Calculated properties

compound & space group & case & functional & remark & result & lab value \\
\hline
Ag3InSr2 & Cm, No. 8 & - & revTPSS & - & volume 25.8 Å³/atom & - \\
CdLi8Tl3 & Cm, No. 8 & - & r2SCAN meta-GGA & - & magnetic moment 0.00 μB/atom & - \\
BaCaGe & Pnma, No. 62 & - & r2SCAN meta-GGA & - & volume 33.3 Å³/atom & - \\
Ge4Hf3Sc2 & P2_1/c, No. 14 & - & r2SCAN meta-GGA & - & width of the hyperbolic range of photon energy 0.00 eV; chroma C* 4; lightness L* 74; redness a* -1; yellowness b* 4; least plasma energy over polarisations 2.05 eV & - \\
β-MgMoO4 & - & missing oxygen atom (V_O) & the study of a defect (r2SCAN, against HSE06's band edges) & - & defect's formation energy in mid-gap, under the growth that favours it 1.33 eV & - \\
GaMg4Na & Pmma, No. 51 & - & r2SCAN meta-GGA & - & shear modulus 19 GPa; Young's modulus 48 GPa & - \\
BeCu2SnTe4 & I-4, No. 82 & (110) slab & r2SCAN+rVV10 & may be polar & surface energy 0.56 J/m2 & - \\
chalcopyrite As2MgSi & - & - & r2SCAN+rVV10 & - & volume 23.2 Å³/atom & - \\
Be2CuGaS4 & I-4, No. 82 & - & DD-RSH-CAM with spin-orbit coupling & - & calculated band gap 4.03 eV & - \\
BiBrO2Pb & I4mm, No. 107 & - & r2SCAN+rVV10 & - & calculated band gap 2.13 eV & BiBrO2Pb (alloy, I4/mmm): band gap = 2.64 eV (optical absorption) \\
Sc6Co2In & Immm & - & r2SCAN, with a core hole & - & mean Sc 2p3/2 binding energy with a core hole 398.38 eV; range of the Sc 2p3/2 binding energies over the sites 0.27 eV & - \\
O3Rb2Ti & Cmce, No. 64 & - & r2SCAN meta-GGA & - & shear modulus 17 GPa; Young's modulus 43 GPa & - \\
CuMg2AlS4 & I-42m & - & r2SCAN meta-GGA & - & lattice thermal conductivity in its best direction at 300 K by the Boltzmann equation in r2SCAN 6.19 W/(m K) & - \\
ordered Sr0.25Ca0.75O & Cmmm, No. 65 & - & HSE06 hybrid DFT & - & formation energy -2.91 eV/atom & - \\
Mg2Ge2SbP3 & C2 & - & r2SCAN meta-GGA & - & shear modulus 30 GPa; Young's modulus 78 GPa & - \\
Ge(OH)Br & P-1 & - & r2SCAN+rVV10 & - & volume 17.7 Å³/atom & - \\